According to revPBE+D3(BJ), orthorhombic CsAgCl₂ has a calculated minimum direct band gap of 2.814 eV. At the HSE06@PBE level, InGa6AlN8 in P-42m (-2.4% biaxial strain in the (001) plane) shows a calculated minimum direct band gap of 2.628 eV. According to HSE, MoSTe in P-3m1 (+3% biaxial strain in the (0001) plane, other dimensions held) has a calculated minimum direct band gap of 1.663 eV. At the TASK level, YScAlN3 in Imm2 shows a calculated minimum direct band gap of 1.976 eV. According to LDA, ZnO in F-43m (+2% biaxial strain in the (111) plane, other dimensions held) has a calculated minimum direct band gap of 0.481 eV. As measured, unstrained ZnO (zinc blende, F-43m) has a band gap of 3.27 eV. According to r²SCAN, KCdCO₃F in P-6m2 has a calculated minimum direct band gap of 2.624 eV. When KCdCO3F (P-6m2) is measured, the optical gap is 5.11 eV (powder, diffuse reflectance). According to HSE06@PBE, monoclinic NaOH (-0.8% uniaxial strain along [001]) has a calculated minimum direct band gap of 4.611 eV. According to GGA-PBEsol, Li₅AgO₂S in P4/mmm (+1.5% uniaxial strain along [100]) has a calculated minimum direct band gap of 2.496 eV.